DFT results

| Compound | Symmetry | Case | Functional | Result | experiment |
|---|---|---|---|---|---|
| Ni2Si | Pnma | +2% uniaxial strain along [010], other dimensions held | r2SCAN meta-GGA | mean density of states in a window of roughly ±0.4 eV centred on EF 0.407 states/eV per atom; strain energy 4.891 meV per atom; uniaxial normal stress (compression negative) 7.049 GPa | - |
| SrZnO2 | No. 123 | - | PET-OMat-S (machine-learned potential) | mean atomic volume 14.3 Å³/atom | SrZnO2 (Pnma): volume = 13.90 Å³/atom (diffraction) |